In experiments on unstrained SrAg5 (P6/mmm), a = 5.644, c = 4.631 Å (diffraction). In experiments on unstrained SrAg5 (hexagonal, P6/mmm), the density is 8.16 g/cm³. When SrAg<sub>5</sub> in #191 (-1.5% biaxial strain in the (11-20) plane) is calculated with DFT-r2SCAN, the lattice parameter a is 5.652 Å, the unit cell dimension c is 4.558 Å, the density is 8.121 g/cm3, the mean NN distance is 2.876 Å, the d<sub>min</sub>(Ag–first shell) is 2.792 Å and the distance from Ag to its farthest first-shell neighbor is 2.898 Å. When Cu4Ni2Sn3Sb3 in R32 (+2% biaxial strain in the (11-20) plane) is calculated with DFT-PBEsol, the mean atomic volume is 18.2 Å³/atom.